DFT results

## triclinic C<sub>7</sub>H<sub>5</sub>Br<sub>2</sub>NO<sub>2</sub> [P-1, no. 2]
r2SCAN+rVV10 results
remark: doubtful
conduction-band effective mass: 5.28 m0

## tetragonal Ti<sub>3</sub>Cu<sub>4</sub> [I4/mmm, no. 139]
PBEsol+DMFT results
long-time d-shell moment in the paramagnet (maximum over sites): 0.385 μ_B
instantaneous d-shell moment (maximum over sites): 1.700 μ_B
ratio of the quasiparticle effective mass to the band mass: 1.330

## BaCaBi [P4/nmm]
GGA-PBEsol results
bulk modulus K: 27 GPa

## monoclinic Ag<sub>7</sub>Pt [C2/m, no. 12]
r²SCAN results
average Pt-site bond length (12 nearest neighbors): 2.862 angstrom

## monoclinic MgHfSi<sub>2</sub>O<sub>7</sub> [C2, no. 5]
GGA-PBEsol results
E<sub>form</sub>: -3.11 eV atom⁻¹

## C2H6O2S [Cmcm]
optB88-vdW results
conduction-band effective mass: 0.66 m0

## tetragonal Zr<sub>2</sub>CuAl [P4/mmm, no. 123]
r²SCAN results
stiffness matrix element C13: 100.6 GPa
stiffness matrix element C33: 162.6 GPa
stiffness matrix element C44: 69.22 GPa
ν<sub>VRH</sub>: 0.317
longitudinal wave speed c<sub>L</sub> in a polycrystal: 5.323 km/s
S-wave velocity of the polycrystalline material: 2.755 km/s

## tetragonal AlHf<sub>2</sub>NbO<sub>8</sub> [I-4m2, no. 119], -1.6% (001) biaxial strain
AM05 results
calculated smallest direct gap: 2.476 eV

## triclinic C<sub>18</sub>H<sub>10</sub>Cl<sub>2</sub> [P-1, no. 2]
rVV10 results
remark: without LO-TO splitting
highest-frequency Γ mode without LO–TO splitting: 3123 cm-1

## cubic TiPd<sub>7</sub> [Fm-3m, no. 225], under 3 GPa pressure
r²SCAN results
ν<sub>VRH</sub>: 0.349
longitudinal wave speed c<sub>L</sub> in a polycrystal: 5.177 km/s
S-wave velocity of the polycrystalline material: 2.494 km/s
Debye temperature from elastic constants: 340.7 K

## trigonal GeSb<sub>4</sub>STe<sub>6</sub> [P-3m1, no. 164]
OFR2 results
calculated electronic band gap: 0.28 eV

## monoclinic MnZnCd<sub>2</sub>In<sub>3</sub> [C2/m, no. 12]
GGA-PBEsol results
magnetic moment per atom: 0.47 Bohr magnetons per atom

## hexagonal ScSb [P6<sub>3</sub>/mmc, no. 194]
GGA-PBEsol results
electronic density of states near the Fermi level (within about 0.2 eV): 0.245 states/eV per atom
average electron speed at the Fermi level: 5.062 10⁵ m/s
Voigt–Reuss–Hill shear modulus: 39.88 GPa
aggregate Young's modulus Y (VRH): 100.9 GPa
stiffness matrix element C11: 101.4 GPa
stiffness matrix element C12: 48.57 GPa

## rhombohedral ZnAl<sub>4</sub>As<sub>4</sub>S [R3m, no. 160], -3.6% biaxial strain in (0001), no Poisson relaxation
TASK results
hole conductivity effective mass (directional harmonic mean): 0.399 m0

## cubic TiRh<sub>2</sub>Al [Fm-3m, no. 225]
MACE-MPA-0 (machine-learned potential) results
bulk modulus K: 194 GPa

## rhombohedral TiSHCl [R3m, no. 160]
rVV10 results
E<sub>form</sub>: -1.18 eV atom⁻¹

## monoclinic C<sub>8</sub>H<sub>6</sub>O<sub>2</sub> [P2<sub>1</sub>/c, no. 14]
r2SCAN+D3(BJ)-ATM results
E<sub>form</sub>: -0.17 eV atom⁻¹

## trigonal Mn<sub>2</sub>Rh<sub>3</sub>As [P-3m1, no. 164]
r²SCAN results
magnetic moment per atom: 1.67 Bohr magnetons per atom

## rhombohedral In<sub>5</sub>Ga<sub>2</sub>AsSb<sub>6</sub> [R3m, no. 160]
r²SCAN results
E<sub>form</sub>: -0.24 eV atom⁻¹

## rhombohedral AgYPo<sub>2</sub> [R-3m, no. 166]
r2SCANh results
calculated electronic band gap: 1.41 eV

## rhombohedral CoNiO<sub>3</sub> [R-3, no. 148]
HSE results
maximum local spin moment: 1.311 μ_B

## orthorhombic Fe<sub>3</sub>B [Pnma, no. 62], -1% (010) biaxial strain
r²SCAN results
remark: doubtful
volume: 9.8 Å3/atom

## NaRhSe2 [R-3m]
MACE-MPA-0 (machine-learned potential) results
E<sub>form</sub>: -0.68 eV atom⁻¹

## C40 TiSi<sub>2</sub>, +2% (10-10) biaxial strain
GGA-PBEsol results
volume: 14.3 Å3/atom
lab value: unstrained TiSi2 (Fddd): volume = 14.14 Å³/atom (diffraction)

## monoclinic NiAuIn<sub>3</sub> [P2/m, no. 10]
N12 results
remark: doubtful: it includes the strain energy of another functional's geometry
E<sub>form</sub>: -0.12 eV atom⁻¹

## trigonal AgIrS<sub>2</sub> [P-3m1, no. 164]
DFT-LDA results
remark: doubtful: it relaxed to a cell whose proportions differ from the given one's by over 8%
calculated electronic band gap: 0.27 eV

## tetragonal Ca<sub>4</sub>AgO<sub>5</sub> [I4/m, no. 87]
MACE-MPA-0 (machine-learned potential) results
remark: without LO-TO splitting
highest-frequency Γ mode without LO–TO splitting: 371 cm-1

## tetragonal YScTa<sub>2</sub>O<sub>8</sub> [I-4, no. 82]
MACE-MPA-0 (machine-learned potential) results
volume: 12.1 Å3/atom

## trigonal ZrAs<sub>2</sub>O<sub>6</sub>F<sub>2</sub> [P-3m1, no. 164]
rev-vdW-DF2 results
E<sub>form</sub>: -2.10 eV atom⁻¹

## monoclinic C<sub>6</sub>H<sub>2</sub>Cl<sub>2</sub>O<sub>4</sub> [P2<sub>1</sub>/c, no. 14], under 3 GPa pressure
HSE06+D3(BJ) results
volume: 10.9 Å3/atom
lab value: C6H2Cl2O4 (P21/c) at ambient pressure: volume = 12.31 Å³/atom (100 K, diffraction)

## monoclinic Ba<sub>2</sub>Cu<sub>2</sub>PBiO [Cm, no. 8]
GGA-PBEsol results
E<sub>form</sub>: -0.92 eV atom⁻¹

## trigonal Zn<sub>3</sub>SSe<sub>2</sub> [P3m1, no. 156]
HSE results
conduction-band effective mass: 0.16 m0